Computed values

v2-sregTM predicts that the (100) surface plane of Au$_{2}$SnBi in No. 59 (8.8 Å thick film) has a calculated band gap of 0.00 eV. SevenNet-l3i5 (machine-learned potential) predicts that Ca2NiSi3 in P-62m has a volume of 19.2 Å³ per atom. rVV10 predicts that Sb substituting for Se (site 3 of 4) in Nb2WReSe8 in Pmm2 (1 in 16) has a substitution energy of 0.81 eV. r2SCAN+rVV10 gives the neutral point defect $\mathrm{S_{Se}}$ (site 2 of 3) in Zn$_{4}$SSe$_{3}$ in No. 8 (relative to the pure elements, supercell of 32 atoms) a defect formation energy of -0.38 eV. WC predicts that the (10$\bar{1}$0) surface plane of Mg$_{5}$In in No. 155 (4.7 Å thick film) (remark: doubtful: it includes the strain energy of another functional's geometry) has a surface energy of 0.88 J/m². r2SCAN+D3(BJ) predicts that 3R-copper aluminum oxide has a volume of 9.8 Å³ per atom. In experiments on it, the volume is 10.04 Å³/atom (diffraction). r2SCAN+D3(BJ)-ATM gives the point defect $\mathrm{S_{Se}}$ in Cd$_{2}$SeTe in No. 26 (1-in-8 replacement) (remark: doubtful: it includes the strain energy of another functional's geometry) a substitution energy of -0.15 eV. GGA-PBEsol gives Sn$_{3}$GeSi$_{12}$ in No. 8 (remark: doubtful: the average over energy may be far from the value at the Fermi level itself, and can even change the other way) a density of states within about 0.4 eV of the Fermi level of 0.144 states/eV per atom. rev-vdW-DF2 predicts that S3SbSi in R-3 has a median energy of the optical transitions of 3.629 eV. GGA-PBEsol predicts that the point defect $\mathrm{Pb_{Mg}}$ (5-fold site) in Mg$_{5}$Si$_{3}$ in No. 140 (1-in-40 replacement) has a density of states within about 0.4 eV of the Fermi level of 0.341 states/eV per atom. r2SCAN meta-GGA predicts that the point defect $\mathrm{Ta_{Zr}}$ (13-fold site) in Zr$_{6}$RuBi$_{2}$ in No. 157 (1-in-18 replacement) has a substitution energy of 1.53 eV. r2SCAN meta-GGA gives the (11-20) surface of NbTi2SiC4 in P3m1 (6.5 Å film) a work function of 3.52 eV. r2SCAN+SOC predicts that the (110) surface plane of Ta$_{3}$Ru$_{2}$Al in No. 123 (6.3 Å thick film) has a work function of 4.58 eV. DFT-LDA gives the neutral point defect $\mathrm{C_{i}}$ in Mg$_{2}$YSnN in No. 123 (periodic cell with 30 atoms) a density of states within about 0.4 eV of the Fermi level of 0.125 states/eV per atom. SevenNet-l3i5 (machine-learned potential) predicts that the point defect $\mathrm{As_{Si}}$ in Ge$_{3}$Si in No. 148 (1-in-16 replacement) has a substitution energy of -0.15 eV. PBEsol+DMFT gives the (110) surface plane of Ti$_{2}$CrIr in No. 225 (6.4 Å thick film) a largest lasting moment of a d shell in the paramagnet of 3.754 μB and a largest instantaneous moment of a d shell of 3.951 μB. PET-OMAD-S (machine-learned potential) gives Sc$_{2}$Hf$_{2}$BiAs in No. 74 a transverse speed of sound in a polycrystal of 1.786 km/s and an elastic Debye temperature of 215.2 K. optPBE-vdW gives the (100) surface plane of Ba$_{2}$CdP$_{2}$ in No. 36 (4.4 Å thick film) an electron affinity of 2.01 eV. HSE06 hybrid DFT gives the (110) surface plane of Rh$_{5}$Pd in No. 123 (3.8 Å thick film) a density of states within about 0.2 eV of the Fermi level of 1.339 states/eV per atom. DD-RSH-CAM predicts that Sn substituting for Bi in SrBi2Al2O7 in R32 (1 in 8) (remark: doubtful) has a calculated widest gap near the Fermi level of 3.424 eV. PET-MAD-S 1.6 (machine-learned potential) predicts that the neutral point defect $\mathrm{H_{i}}$ in YAu$_{8}$Al$_{4}$ in No. 12 (relative to the pure elements, supercell of 26 atoms) has a defect formation energy of 0.91 eV. HSE06 hybrid DFT predicts that a neutral Sc vacancy in Mg2ScGe in P4/mmm (32-atom cell, from the pure elements) (remark: doubtful: it includes the strain energy of another functional's geometry) has a defect formation energy of 1.21 eV. HSE12s gives a thin film exposing the (101) face of BaSr$_{2}$In$_{3}$ (≈8-Å-thick layer, film plane {310} in the underlying cubic frame) a calculated band gap of 0.00 eV. r2SCAN meta-GGA predicts that VNi in No. 51 has a volume of 11.7 Å³ per atom. TASK gives the (11$\bar{2}$0) surface plane of YInSn in No. 156 (9.1 Å thick film) a work function of 3.30 eV. r2SCAN meta-GGA gives the (110) surface of Ca2HgSn in Fm-3m (10.7 Å film) an ionization potential of 3.22 eV. GGA-PBEsol predicts that a neutral Mn vacancy (14-fold site) in TiMn12 in C2/m (26-atom cell) (remark: doubtful: the result may have an error that comes from the set-up or the analysis) has a mean outward shift of the defect site's first shell of neighbours of -0.058 Å. HSE06 hybrid DFT gives the point defect $\mathrm{As_{N}}$ in Ti$_{4}$SnSiN$_{2}$ in No. 187 (1-in-8 replacement) a substitution energy of 4.19 eV. r2SCAN meta-GGA predicts that the (100) surface plane of HfNi$_{2}$B$_{2}$ in No. 139 (8.5 Å thick film) has a density of states within about 0.2 eV of the Fermi level of 0.748 states/eV per atom. HISS gives Sc4Rh2CoZn in R-3m a density of states within about 0.4 eV of the Fermi level of 0.384 states/eV per atom. GGA-PBEsol predicts that the neutral point defect $\mathrm{Ni_{i}}$ in Ba$_{3}$CaRu$_{2}$O$_{9}$ in No. 194 (relative to the pure elements, supercell of 30 atoms) (remark: not the ground state) has a defect formation energy of 1.53 eV. N12 predicts that the point defect $\mathrm{Na_{Ge}}$ in stannite copper cadmium germanium selenide in No. 121 (1-in-4 replacement) has a substitution energy of 1.30 eV.